First-principles data

Crystal, Symmetry, Case, Theory, Remark, Result, measured
Cu2Co2MoTi3, P4mm, -, GGA-PBEsol, -, average DOS within approximately ±0.4 eV of the Fermi level 0.774 states/eV per atom, -
CdZnSr4O6, C2/m, -, HSE, doubtful: it includes the strain energy of another functional's geometry, excess enthalpy over a mechanical mixture of Immm Sr2ZnO3 and Immm Sr2CdO3 -2.389 meV atom⁻¹, -
Gd2S3-type Sc2O3 (100) surface, -, 11.2 Å slab, mBEEF, -, VBM depth below vacuum 7.02 eV, -
YVO4, I41/amd, -, GGA-PBEsol, -, a 7.108 angstrom; c lattice constant 6.246 angstrom; D_calc 4.290 g/cm^3; average nearest-neighbour interatomic distance 1.806 angstrom; average distance between V and its 4 nearest neighbours 1.710 angstrom, "a = 7.1, c = 6.28 Å (powder XRD), density 4.22 g/cm³ (298 K)"
NbNaK2Se4, -, "(100) slab, approximately 12 Å thick, indexed in the ordered unit cell, with Te on the outermost Se sites", GGA-PBEsol, -, VBM depth below vacuum 5.62 eV, -
Cd2MgO3 (100) surface, Cmc2_1, 15.8 Å slab, vdW-DF3-opt2, -, VBM depth below vacuum 6.06 eV, -
wurtzite MgTe, -, "W_Mg, 1-in-36 replacement", r²SCAN, -, a 4.569 angstrom; c lattice constant 7.473 angstrom; average bond length at the dopant site (4 nearest neighbors) 2.765 angstrom; relative change in volume per atom -0.119 %, -
AlAuS2, R-3m, "neutral V_Au, pure-element reservoirs, 64-atom supercell", HSE, doubtful: it includes the strain energy of another functional's geometry, E_form 1.73 eV, -